Simulation summary

SevenNet-l3i5 (machine-learned potential) run on simple cubic bismuth finished: volume = 35.2 Å³ per atom; vs experimental value: Bi (R-3m): volume 34.99 Å³/atom (4 K, diffraction)
PET-MAD-S 1.6 (machine-learned potential) run on Ti6NbN7 in R-3m, -2.25% uniaxial strain along [0001] finished: volume = 9.6 Å³ per atom
PBEsol run on Al1 N3 Sc1 Y1 in Imm2 finished: volume = 11.4 Å³ per atom
RPBE run on Cd1 Te4 Zn3 in Cm finished: volume = 32.2 Å³ per atom
PBE run on Al1 In1 N4 Sc1 Y1 in Cm, under uniaxial strain of +1.2% in the [001] direction finished: volume = 12.4 Å³ per atom
PET-OMat-S (machine-learned potential) run on C8 Pb1 Si7 in R3m finished: volume = 11.4 Å³ per atom
WC run on cubic strontium zirconate, (111) biaxial strain, ε = +1% finished: volume = 14.3 Å³ per atom; vs experimental value: unstrained SrZrO3 (Pnma): volume 13.79 Å³/atom (diffraction)
PBEsol run on Cd5 Hg1 Se6 in P-3m1 finished: volume = 22.4 Å³ per atom
PBEsol run on Ge1 Pd4 Si3 in R3 finished: volume = 14.4 Å³ per atom
PBEsol run on O9 Pb3 Ti2 Zr1 in P4mm, (001) biaxial strain, ε = -1.5% finished: volume = 13.2 Å³ per atom
r2SCAN+rVV10 run on rock-salt lead selenide finished: volume = 28.8 Å³ per atom; vs experimental value: volume 28.71 Å³/atom (diffraction)
PET-MAD-S 1.6 (machine-learned potential) run on hexagonal cadmium selenide finished: volume = 28.8 Å³ per atom; vs experimental value: volume 28.05 Å³/atom (diffraction)
PBE run on Al1 Ga1 In2 O6 in Cm finished: volume = 12.2 Å³ per atom
MACE-MPA-0 (machine-learned potential) run on Ge2 Hf1 O8 Zr1 in C2/m, under uniaxial strain of +0.5% in the [010] direction finished: volume = 11.4 Å³ per atom
r2SCAN run on Mo5 N8 W3 in Pm finished: volume = 10.0 Å³ per atom
AM05 run on Ag1 Pt1 in P-6m2, under uniaxial strain of +2.25% in the [0001] direction finished: volume = 15.9 Å³ per atom
PBE+D3(BJ) run on As2 Cl2 In1 Ta1 in Pm finished: volume = 25.6 Å³ per atom
SevenNet-l3i5 (machine-learned potential) run on As1 Bi4 Br1 O4 in C2/m, (001) biaxial strain, ε = -3% finished: volume = 19.5 Å³ per atom
PBEsol run on TiYO3 in P3m1, at 10 GPa finished: volume = 10.9 Å³ per atom; vs experimental value: TiYO3 (Pnma) at ambient pressure: volume 11.55 Å³/atom (293 K, diffraction)
PET-MAD-S 1.6 (machine-learned potential) run on Nb1 O10 Ta3 in Pmm2, (001) biaxial strain, ε = +1.5% finished: volume = 12.7 Å³ per atom
PBE run on Ta4VFe5B5 in Pmmn finished: volume = 10.8 Å³ per atom
optB88-vdW run on monoclinic niobium ditelluride, (001) biaxial strain, ε = +1.6% finished: volume = 28.8 Å³ per atom; vs experimental value: unstrained NbTe2 (C2/m): volume 26.20 Å³/atom (diffraction)
PET-OMAD-S+D3(BJ) (machine-learned potential) run on α-BeCl2 in Ibam finished: volume = 20.8 Å³ per atom; vs experimental value: volume 22.58 Å³/atom (diffraction)
PBEsol run on CdSn2SSe2 in P3m1 finished: volume = 24.1 Å³ per atom